Computed values

DFT-PBEsol run on rock-salt VN [Fm3̄m] finished: volume = 8.5 Å³/atom [experimental value: volume 8.79 Å³/atom (diffraction)]
DFT-PBEsol run on Mo1 V8 W1 [P4/m], 1 + 1 superlattice finished: volume = 13.5 Å³/atom